How well do first-principles methods describe gamma-InSe?

Lattice constant c
- calculated, LAK: 25.89 Å
- calculated, GGA-PBEsol: 25.29 Å
- calculated, r2SCAN+D3: 25.31 Å
- calculated, PBE+D3: 24.91 Å
- calculated, DFT-LDA: 24.39 Å
- calculated, HSE: 27.36 Å
- calculated, PBE0: 27.46 Å
- calculated, optB86b-vdW: 25.14 Å
- calculated, r²SCAN: 26.1 Å
- calculated, MS2: 26.37 Å
- calculated, r2SCAN+rVV10: 25.25 Å
- calculated, SCAN: 25.75 Å
- calculated, revPBE+D3: 24.57 Å
- calculated, GGA-PBE: 27.87 Å
- experiment: 24.946 Å (γ-3R, single crystal)
- experiment: 24.961 Å (γ, single crystal)
- experiment: 24.85 Å (rhombohedral)

Band gap
- calculated, PBE+D3(BJ): 0.29 eV
- calculated, TPSSh: 1.03 eV
- calculated, HSE06+D3: 1.22 eV
- calculated, GW (G₀W₀@r2SCAN): 1.44 eV
- calculated, QSGW with the vertex: 1.48 eV
- calculated, GW (G₀W₀@HSE06): 1.48 eV
- calculated, r²SCAN: 0.89 eV
- calculated, GW (G₀W₀@PBEsol): 1.05 eV
- calculated, GW (G₀W₀@PBE): 0.89 eV
- calculated, HSE: 1.15 eV
- calculated, LMBJ: 1.32 eV
- calculated, MS2: 0.64 eV
- calculated, M05: 2.01 eV
- calculated, SCAN+rVV10: 0.72 eV
- experiment: 1.35 eV (layered bulk crystal, polytype not specified, optical transmission)

Lattice constant a
- calculated, PBE0: 4.037 Å
- calculated, GGA-PBE: 4.087 Å
- calculated, r2SCAN+D4: 4.029 Å
- calculated, rVV10: 4.125 Å
- calculated, vdW-DF3-opt2: 4.048 Å
- calculated, PBE+D3: 4.036 Å
- calculated, GGA-PBEsol: 4.008 Å
- calculated, HSE: 4.04 Å
- calculated, optB88-vdW: 4.082 Å
- calculated, LAK: 4.139 Å
- calculated, r2SCAN+D3: 4.022 Å
- calculated, r2SCAN0: 4.022 Å
- calculated, DFT-LDA: 3.973 Å
- calculated, r²SCAN: 4.043 Å
- experiment: 4 Å (γ-3R, single crystal)
- experiment: 4.002 Å (gamma polytype, rhombohedral, X-ray diffraction)

Electron mass
- calculated, r2SCAN+rVV10: 0.12 m_e
- calculated, SCAN+rVV10: 0.113 m_e
- calculated, r2SCAN+D3(BJ): 0.116 m_e
- calculated, r2SCAN+D4: 0.102 m_e
- calculated, optB88-vdW: 0.07 m_e
- calculated, GLLB-SC: 0.099 m_e
- calculated, PBE+D3(BJ): 0.064 m_e
- calculated, HSE06+D3: 0.132 m_e
- experiment: 0.141 m_e (in the basal plane)
- experiment: 0.138 m_e (gamma polytype, rhombohedral, in the basal plane, cyclotron mass measurement)
- experiment: 0.081 m_e (layered, along c, cyclotron resonance)
- experiment: 0.124 m_e (layered, single crystal, in the basal plane, 4 K, oscillatory magnetoabsorption with nonparabolicity fit)

Electron mobility at 300 K
- calculated, PBEsol on HSE06 bands with spin–orbit coupling: 1034 cm²/(V s)
- experiment: 1390 cm²/(V s) (3.2e+14 carriers per cm³, in the basal plane, 295 K, Hall mobility, Hall effect)

Formation energy
- calculated, r²SCAN: -0.681 eV/atom
- calculated, GGA-PBE: -0.525 eV/atom
- calculated, PET-MAD-S 1.6+D3(BJ) (machine-learned potential): -0.671 eV/atom
- calculated, DFT-LDA: -0.484 eV/atom
- calculated, GGA-PBEsol: -0.483 eV/atom
- calculated, RPA@r2SCAN: -0.623 eV/atom
- calculated, optB88-vdW: -0.508 eV/atom
- calculated, MACE-MPA-0 (a learned potential that was trained on PBE), at its own relaxed structure and not DFT's: -0.536 eV/atom
- calculated, PBE+D3(BJ): -0.479 eV/atom
- calculated, vdW-DF2: -0.522 eV/atom
- calculated, BEEF-vdW, with its ensemble's spread: -0.522 eV/atom
- calculated, HSE: -0.647 eV/atom
- calculated, PBE0: -0.659 eV/atom
- calculated, RPBE+D3: -0.566 eV/atom
- experiment: -118 kJ/mol, or -0.6115 eV/atom (formation enthalpy, rhombohedral, 298 K)
- experiment: -118 kJ/mol, or -0.611 eV per atom (formation enthalpy, at 298 K)

Highest zone-center phonon (calculated without LO-TO splitting)
- calculated, vdW-DF2: 194.9 cm⁻¹
- calculated, PBEsol+D3: 234.3 cm⁻¹
- calculated, r2SCAN+D3(BJ)-ATM: 227.7 cm⁻¹
- calculated, PBE+D4: 224.3 cm⁻¹
- calculated, PBEsol+D3(BJ): 236.5 cm⁻¹
- calculated, PET-MAD-S 1.6+D3(BJ) (machine-learned potential): 233.4 cm⁻¹
- calculated, optB88-vdW: 215.2 cm⁻¹
- calculated, CHGNet 0.3.0+D3(BJ) (machine-learned potential): 166.2 cm⁻¹
- calculated, DFT-LDA: 229.8 cm⁻¹
- calculated, PBE+D3(BJ): 222.5 cm⁻¹
- calculated, MACE-MPA-0+D3(BJ) (machine-learned potential): 221.7 cm⁻¹
- calculated, PET-OMat-S+D3(BJ) (machine-learned potential): 221.2 cm⁻¹
- calculated, rev-vdW-DF2: 217.3 cm⁻¹
- calculated, rVV10: 210.8 cm⁻¹
- experiment: 227 cm⁻¹ (gamma (layered), Raman)
- experiment: 225 cm⁻¹ (γ (3R), single crystal, A1 nonpolar mode, Raman scattering)

Lattice thermal conductivity at 300 K
- calculated, PET-MAD-S 1.6+D3(BJ) (machine-learned potential): 8.894 W/(m K)
- calculated, r2SCAN+rVV10: 8.2 W/(m K)
- calculated, r2SCAN+D3(BJ): 8.724 W/(m K)
- calculated, rev-vdW-DF2: 6.685 W/(m K)
- calculated, Boltzmann equation in r2SCAN+rVV10: 8.17 W/(m K)
- calculated, PET-OMat-S+D3(BJ) (machine-learned potential): 6.681 W/(m K)
- calculated, PET-OMAD-S+D3(BJ) (machine-learned potential): 5.581 W/(m K)
- experiment: 10.42 W/(m K) (thermal conductivity, γ, in the basal plane)
- experiment: 0.76 W/(m K) (thermal conductivity, γ, along c)
- experiment: 1.74 W/(m K) (thermal conductivity, γ, along c)

Density
- calculated, r²SCAN: 5.23 g/cm³
- calculated, r2SCAN+D3(BJ): 5.442 g/cm³
- calculated, optB86b-vdW: 5.42 g/cm³
- calculated, vdW-DF3-opt2: 5.45 g/cm³
- calculated, PBE+D3(BJ): 5.488 g/cm³
- calculated, r2SCAN+rVV10: 5.47 g/cm³
- calculated, rev-vdW-DF2: 5.39 g/cm³
- calculated, HSE06+D3: 5.344 g/cm³
- experiment: 5.53 g/cm³ (rhombohedral)
- experiment: 5.59 g/cm³ (rhombohedral)

Static dielectric constant
- calculated, r2SCAN and r2SCAN+rVV10: 9.68
- experiment: 10.9 (in the basal plane)
- experiment: 7.8 (along c)
- experiment: 10.3 (layered, in the basal plane, reflectivity)